{"compound": "C5Si4Zr", "space_group": "No. 82", "method": "DFT-PBEsol", "B_0 [GPa]": 200}
{"compound": "AlBa2Ga", "space_group": "No. 160", "system": "+1.5% biaxial strain parallel to (0001)", "method": "DFT-PBEsol", "remark": "doubtful", "mean Fermi speed [10⁵ m/s]": 2.336}
{"compound": "Li2MgSnTe4", "space_group": "No. 82", "system": "P = 3 GPa", "method": "DFT (r2SCAN)", "lowest zone-center optical phonon frequency (negative if imaginary) [1/cm]": 36.60}
{"compound": "BGaP2", "space_group": "No. 115", "system": "P = 4 GPa", "method": "LC-ωPBE", "theoretical band gap E_g [eV]": 5.4}
{"compound": "Ag2Au3Zn", "space_group": "No. 123", "method": "hybrid DFT (HSE06)", "volume per atom [Å³ per atom]": 17}
{"compound": "Mo8FeW", "space_group": "P-1", "method": "PET-OMat-S (machine-learned potential)", "remark": "not the ground state", "B_0 [GPa]": 229}
{"compound": "Mo2NiRu3", "space_group": "No. 187", "method": "hybrid DFT (HSE06)", "volume per atom [Å³ per atom]": 14}
{"compound": "FeLa2O6Ti", "space_group": "No. 14", "method": "SevenNet-l3i5 (machine-learned potential)", "volume per atom [Å³ per atom]": 13}
{"compound": "GaP", "space_group": "P63/mmc", "measured": "GaP (zincblende, F-43m): formation enthalpy = -100.2 kJ/mol (298 K)", "method": "MS-B86bl", "formation energy [eV/atom]": 0.1}
{"compound": "YSc2GaN", "space_group": "P4/mmm", "method": "vdW-DF2", "theoretical band gap E_g [eV]": 0.0}
{"compound": "TiNi4", "space_group": "I4/m", "method": "rev-vdW-DF2", "formation energy [eV/atom]": -0.3}
{"compound": "Ba2ScSbO6", "space_group": "Fm-3m", "measured": "a = 8.2 Å (powder X-ray diffraction); Ba2ScSbO6 (tetragonal): density = 6.54 g/cm³", "method": "DFT (r2SCAN)", "unit cell dimension a [angstrom]": 8.228, "theoretical density [g/cm³]": 6.407, "mean nearest-neighbour distance [angstrom]": 2.192}
{"compound": "B2Cl3I3", "space_group": "No. 174", "system": "P = 1.5 GPa", "method": "rVV10", "volume per atom [Å³ per atom]": 30}
{"compound": "AlB2-type hafnium diboride", "measured": "formation enthalpy = -1.16 eV/atom (298 K)", "method": "MACE-MPA-0 (machine-learned potential)", "formation energy [eV/atom]": -1.0}
{"compound": "CaSeSrTe", "space_group": "No. 160", "method": "WC", "theoretical minimum direct band gap [eV]": 2.377}
{"compound": "zinc germanium diphosphide", "space_group": "No. 115", "measured": "ZnGeP2 (chalcopyrite, I-42d): smallest direct gap = 2.37 eV (298 K)", "method": "DFT (r2SCAN)", "theoretical minimum direct band gap [eV]": 0.631}
{"compound": "AsBaHHg", "space_group": "No. 129", "method": "DFT-PBEsol", "single-crystal elastic constant C33 [GPa]": 37.99, "single-crystal elastic constant C44 [GPa]": 20.79, "ν (Hill average)": 0.305, "longitudinal wave velocity of the polycrystalline aggregate [km/s]": 2.874, "S-wave velocity of the polycrystalline material [km/s]": 1.524, "θ_D from the mean sound velocity [K]": 182.0}
{"compound": "Br6CsLi2Sc", "space_group": "No. 148", "method": "DFT-PBEsol", "lowest zone-center optical phonon frequency (negative if imaginary) [1/cm]": 32.99, "mean electronic dielectric constant ε_∞": 3.071, "long-wavelength refractive index n_∞ averaged over polarisation directions": 1.752, "Δn (n_e − n_o)": -0.143}
{"compound": "TiZn4Zr", "space_group": "No. 216", "system": "+2.25% biaxial strain parallel to (001)", "method": "hybrid DFT (HSE06)", "volume per atom [Å³ per atom]": 17}
{"compound": "Mo2N5Nb2Ti", "space_group": "No. 156", "method": "DFT-PBEsol", "volume per atom [Å³ per atom]": 10}
{"compound": "NbO7Y3", "space_group": "No. 63", "method": "r²SCAN+D3(BJ)-ATM", "theoretical minimum direct band gap [eV]": 3.417}
{"compound": "GeSi3TiV", "space_group": "No. 5", "method": "DFT-PBEsol", "lowest zone-center optical phonon frequency (negative if imaginary) [1/cm]": 152.5, "electron-phonon coupling parameter": 0.198, "electron mean free path at 300 K [nm]": 14.42}
{"compound": "HfMoZnZr", "space_group": "No. 99", "method": "DFT (r2SCAN)", "300 K lattice-scattering resistivity in the basal plane [uOhm cm]": 27.70, "phonon resistivity ρ_ph parallel to c at T = 300 K [uOhm cm]": 41.56, "electron-phonon coupling parameter": 0.619, "electron mean free path at 300 K [nm]": 3.635}
{"compound": "Ce2AuZnSi2", "space_group": "P-6m2", "method": "SevenNet-0 (machine-learned potential)", "lowest zone-center optical phonon frequency (negative if imaginary) [1/cm]": 65.20}